r²SCAN+rVV10 run on CoCu2 (P-62m), on the lattice of CoAl2 finished: magnetic moment = 0.7 μB per atom
r²SCAN+rVV10 run on Cr3WSb8 (P422, #89), ε_biax = -1.2% in the (110) plane finished: magnetic moment = 0.8 μB per atom
r2SCAN meta-GGA run on L10 FePt (P4/mmm), +3% uniaxial strain along [100] finished: magnetic moment = 1.8 μB per atom; vs expt.: unstrained FePt (P4/mmm): net moment 1.7 μB/atom
AM05+SOC run on B2 TiCu, in the unit cell of TiRu finished: magnetic moment = 0.4 μB per atom
r2SCAN meta-GGA run on Fe4Ir (I4/m), +2% uniaxial strain along [110] finished: magnetic moment = 2.4 μB per atom
AM05 run on ZrCoNiSi2 (I-4m2, #119), uniaxially strained by +1% along [001] finished: magnetic moment = 0.0 μB per atom
DFT-LDA run on AgErTe2 (R-3m, #166) finished: magnetic moment = 0.7 μB per atom
PBEsol+SOC run on Mo3PdSe8 (R-3) finished: magnetic moment = 0.3 μB per atom